compound; space group; system; theory; remark; result; observed
WGeO4; Pnna, No. 52; -; PBEsol; -; computed VBM–CBM gap 1.3 eV; -
ZrTaNbSb; I4/mmm; -; PBEsol; -; ΔHf -0.3 eV atom⁻¹; -
C6H10O6; C2, No. 5; at 2 GPa; G0W0+BSE; -; "binding energy of the first direct exciton 2.506 eV; lowest dipole-allowed exciton energy 7.237 eV; refractive index at λ = 589 nm from the Bethe–Salpeter equation 1.563"; -
C6N6O3; P21/c; at 4 GPa; r2SCAN+D3(BJ); -; "lattice parameter a 12.82 Å; b-axis lattice constant 8.318 Å; lattice parameter c 6.086 Å; ρ_calc 2.094 g/cm^3; avg. NN distance rNN 1.270 Å; smallest first-neighbour distance of nitrogen 1.151 Å"; C6N6O3 (P21/c): a = 13.639, b = 8.899, c = 6.925 Å (single crystal, 293 K, single-crystal diffraction, on the paper's own axes)
SrHfSn2O6; F-43m, No. 216; -; PBEsol; doubtful; electron effective mass 0.35 mₑ; -
NbCo4Al3; P4/mmm, No. 123; -; r2SCAN; -; cell volume per atom 12 Å3/atom; -
V4HfSiN2; P-6m2; -; r2SCAN; -; ΔHf -0.8 eV atom⁻¹; -
Zn4HgS2Te3; Cm; -; r2SCAN; -; ΔHf -0.6 eV atom⁻¹; -
CoAu6Al; P4/mmm, No. 123; -; PBEsol; not the ground state; "lattice parameter a 4.071 Å; lattice parameter c 7.725 Å; ρ_calc 16.45 g/cm^3; avg. NN distance rNN 2.798 Å"; -
In5P4Sb; I-4m2; +1.5% uniaxial strain along [001]; GFN1-xTB (tight binding); -; cell volume per atom 28 Å3/atom; -
CO2; Pa-3, No. 205; -; r2SCAN+D3(BJ)-ATM; -; ΔHf -1.4 eV atom⁻¹; -
LaY4AlO9; Cm, No. 8; -; PBEsol; doubtful; directional harmonic mean hole mass ⟨1/mh*⟩⁻¹ 1.820 mₑ; -
CrPt2; Immm; -; PBEsol; "not the ground state; doubtful"; ΔHf -0.2 eV atom⁻¹; -
TiMo2TaSi4; Pmm2, No. 25; -2.4% biaxial strain in the (100) plane; vdW-DF3-opt1; -; computed VBM–CBM gap 0.0 eV; -
SrVB4; P6/mmm, No. 191; -; PBEsol; -; cell volume per atom 10 Å3/atom; -
ordered Hf0.5Ti0.5Br3; P-31m, No. 162; -; rev-vdW-DF2; doubtful: the k-mesh, or the interpolation on it, may be too coarse; total magnetic moment per atom 0.1 μB/atom; -
InSb3STe5; Cm, No. 8; -; HSE06; doubtful: it includes the strain energy of another functional's geometry; ΔHf -0.2 eV atom⁻¹; -
InSeCl; P3m1, No. 156; -; HSE06+D3; -; cell volume per atom 27 Å3/atom; -
ordered Li3Pb2Ta0.5Nb0.5N4; C2, No. 5; -; PBEsol; -; cell volume per atom 14 Å3/atom; -
ZrSnS2Se2; Cm, No. 8; -; rVV10; -; cell volume per atom 26 Å3/atom; -
Ba5V5O14; P-3m1, No. 164; +1.5% biaxial strain in the (0001) plane, other dimensions held; PBEsol; -; "D(E) averaged from about 0.4 eV below to about 0.4 eV above EF 0.402 states/eV per atom; DOS spin polarization near EF 51.14 %; maximum site-projected spin moment 1.141 Bohr magnetons"; -
ordered Sc0.25In0.25Al0.5N; P4/mmm, No. 123; on the lattice of ScInGa2N4; HSE06; -; computed VBM–CBM gap 2.3 eV; -
Fe5PtPdNi; Imma; -; EAM (force field); -; bulk modulus B 149 GPa; -
C9F5N; P-1; -; r2SCAN; doubtful; directional harmonic mean hole mass ⟨1/mh*⟩⁻¹ 8.110 mₑ; -